Simulation summary

| Crystal | Space group | System | Theory | Remark | Result | observed |
|---|---|---|---|---|---|---|
| Li2PbF6 | P-31m | - | PBEsol | - | mean atomic volume 11.4 A^3/atom | - |
| Al<sub>2</sub>Ti | Pmmn | - | r2SCAN | - | unit cell dimension a 3.075 Å; b-axis length 3.776 Å; cell parameter along the c axis 8.466 Å; ρ 3.441 g/cm^3; avg. NN distance r<sub>NN</sub> 2.799 Å | Al2Ti (I41/amd): density 3.512 g/cm³ (X-ray density) |
| rock salt barium oxide | - | -0.5% biaxial strain in the (001) plane | r2SCAN | - | ρ 6.020 g/cm^3; avg. NN distance r<sub>NN</sub> 2.757 Å; shortest O–neighbor distance in the first coordination shell 2.757 Å; maximum first-shell bond length around oxygen 2.781 Å; strain perpendicular to the (001) plane 0.367 % | unstrained BaO (halite type, Fm-3m): density 6.02 g/cm³ |
| AsIn<sub>2</sub>N | P3m1 | -3% biaxial strain in the (10-10) plane | TM | - | density of electronic states g(E) within roughly 0.2 eV on either side of the Fermi level 0.135 states/eV per atom | - |
| Nb<sub>3</sub>W<sub>2</sub> | I4/mmm | - | AM05 | - | density of electronic states g(E) within roughly 0.2 eV on either side of the Fermi level 0.829 states/eV per atom | - |
| C<sub>6</sub>Si<sub>5</sub>V | P3m1 | - | PET-OMat-S (machine-learned potential) | - | lowest zone-center optical phonon frequency (negative if imaginary) 100.4 cm⁻¹ | - |
| Ag<sub>3</sub>Au<sub>4</sub> | I4/mmm | - | PBEsol | - | lowest zone-center optical phonon frequency (negative if imaginary) 37.93 cm⁻¹ | - |
| AlAs<sub>5</sub>Ga<sub>2</sub>In<sub>2</sub> | I-4m2 | - | rev-vdW-DF2 | - | mean atomic volume 26.0 A^3/atom | - |
| BTeZr<sub>2</sub> | R-3m | - | r2SCAN | - | bulk resistivity × MFP, basal plane 11.71 10⁻¹⁶ Ω m²; ρ<sub>0λ</sub> along c 148.0 10⁻¹⁶ Ω m² | - |
| rock salt sodium bromide | Fm-3m | +1.12% shear strain between [110] and [001] | r2SCAN | without LO-TO splitting | top zone-centre optical mode 140 cm⁻¹ | NaBr (Fm-3m): highest zone-centre phonon 135 cm⁻¹ (film, far-infrared transmission) |
| CdMgPd<sub>3</sub>Si | R3m | - | HSE03 | - | density of electronic states g(E) within roughly 0.4 eV on either side of the Fermi level 0.230 states/eV per atom | - |
| Cu<sub>2</sub>SSiTe<sub>2</sub> | Cm | - | r2SCAN | - | ρ 5.366 g/cm^3; avg. NN distance r<sub>NN</sub> 2.368 Å; mean nearest-neighbour (NN) distance of sulfur for a coordination number of 4 2.305 Å; mean nearest-neighbour (NN) distance of tellurium for a coordination number of 4 2.544 Å | - |
| AuCl<sub>3</sub>K<sub>4</sub> | Pm-3m | - | r2SCAN | - | average electron effective mass 0.66 m_e | - |
| B<sub>4</sub>LuSc | Pmmm | - | LDA | - | density of electronic states g(E) within roughly 0.4 eV on either side of the Fermi level 0.294 states/eV per atom; mixing energy relative to ScB<sub>2</sub> and LuB<sub>2</sub> in the P6/mmm structure 8.253 meV atom⁻¹ | - |
| CdMgTe<sub>3</sub>Zn | P1 | - | PBEsol | - | computed VBM–CBM gap 1.36 eV | - |
| Al<sub>3</sub>MoY<sub>2</sub> | R-3m | on the lattice of Sc2MoAl3 | HSE06 | - | computed VBM–CBM gap 0.00 eV | - |